Simulation summary

1. CsTaB2O6 in Pmn21: HSE06 hybrid DFT theoretical smallest direct band-gap energy E_g,dir 5.27 eV
2. Ba4TlSn3 in Pmm2: r2SCAN meta-GGA ρ(300 K) 95.8 micro-ohm cm
3. Y2HS2 in P63/mmc: r2SCAN+rVV10, from the optical spectrum intraband plasma energy ħω_p 3.43 eV
4. PtZnAl in F-43m: r2SCAN meta-GGA theoretical E_g 0.00 eV
5. MgBr2 in Fd-3m: r2SCAN+rVV10 net spin moment 0.00 μ_B/atom
6. Ac4PdTl12 in Im-3m: r2SCAN meta-GGA net spin moment 0.00 μ_B/atom
7. NaSnCl3 in R3c: r2SCAN+rVV10 formation energy per atom -1.56 eV/atom
8. La5AcIn2 in I4/mmm: DFT (PBEsol) net spin moment 0.00 μ_B/atom
9. K2PtS2 in Immm: r2SCAN+rVV10 (remark: without LO-TO splitting) top zone-centre optical mode 357 cm-1
10. CaPd2Zn2 in I4/mmm: r2SCAN meta-GGA total solar absorptance of a smooth, flat surface 30 %, localised surface plasmon Q factor (−ε_1/ε_2) for 633 nm light 1.26, reflectance R at λ = 633 nm 74 %, visible light transmission (VLT) at 10 nm film thickness 39 %, ΔR between polarizations at 633 nm 2 points, intermediate principal plasma energy normalized to the largest 1
11. Au3Cd in I4/mmm: r2SCAN meta-GGA ρ(300 K) 5.6 micro-ohm cm
12. Mg4Cd2In2Te in I4/mmm: r2SCAN, from the optical spectrum intraband plasma energy ħω_p 6.23 eV
13. ScF3 in P6/mmm: Boltzmann equation in r2SCAN average κ_L (r2SCAN, 300 K) 3.2 W m-1 K-1; vs experiment: ScF3 (Pm-3m): thermal conductivity = 9.6 W/(m K) (single crystal, 300 K, absolute steady-state axial heat flow)
14. ordered CaMg0.5Hg0.5 in Fm-3m, wavelength: 555, thickness: 10: DFT (PBEsol) CIE b* 3, chroma C* 4, total solar absorptance of a smooth, flat surface 33 %, visible light transmission (VLT) at 10 nm film thickness 35 %, hyperbolic window width ΔE 0.00 eV, ΔR between polarizations at 555 nm 0 points
15. Ti2NbSi in I-4: DFT (PBEsol) V/N 16.0 Å³ per atom
16. NdRh2BeB in F222: r2SCAN meta-GGA calculated density 7.88 g/cc, density of states at the Fermi level 0.278 per eV per atom
17. Bi2HgO4 in C2/m: r2SCAN meta-GGA ion-clamped dielectric constant 5.34
18. YOBr in P4/nmm: r2SCAN+rVV10 (remark: without LO-TO splitting) top zone-centre optical mode 546 cm-1
19. Ac3Th in P4/mmm: anisotropic Eliashberg theory in PBEsol superconducting transition temperature from anisotropic Eliashberg theory 6.8 K
20. Cs2PtSn2 in Cmmm: r2SCAN+rVV10, from the optical spectrum intraband plasma energy ħω_p 2.41 eV
21. Ni3PbBiS2 in R-3m: DFT (PBEsol) ρ_ph(300 K) along the most conductive axis 15.75 micro-ohm cm, ρ_max/ρ_min over crystal directions 1.35, electron-phonon resistivity at 77 K in the Ziman approximation 3.23 micro-ohm cm, relative temperature coefficient of the electron-phonon resistivity, d(ln ρ)/dT, at 300 K 0.36 % per K, Drude scattering time τ at 300 K 17.9 fs, ħω_p (PBEsol) 3.99 eV
22. DyMgCu4 in F-43m: r2SCAN meta-GGA V/N 15.2 Å³ per atom
23. LuNiOsSi2 in I-4m2: r2SCAN meta-GGA ρ(300 K) 17.6 micro-ohm cm
24. Cs2LiYCl6 in P-3m1: r2SCAN+rVV10 (remark: without LO-TO splitting) top zone-centre optical mode 384 cm-1
25. antiperovskite Mn3CuN in Pm-3m: r2SCAN meta-GGA theoretical E_g 0.00 eV
26. SO4Br2 in Fdd2: r2SCAN+rVV10 calculated density 3.31 g/cc, E_hull (compound itself excluded from the hull) 73 meV per atom, cohesive energy (E_coh) 3.09 eV/atom
27. KAgPo in P4/nmm, start: r²SCAN: GW (G0W0 from r2SCAN) theoretical E_g 0.98 eV
28. Li2TiCl6 in P-31m: r2SCAN+rVV10 V/N 21.0 Å³ per atom
29. Zr2H in Pn-3m: isotropic Eliashberg theory in PBEsol superconducting critical temperature T_c from the isotropic Eliashberg equations 3.7 K
30. MoNiP2 in P63/mmc: r2SCAN meta-GGA formation energy per atom -0.63 eV/atom
31. KBC4N4 in I41/a: r2SCAN meta-GGA ion-clamped dielectric constant 2.28
32. LuBO3 in Cmcm: r2SCAN meta-GGA net spin moment 0.00 μ_B/atom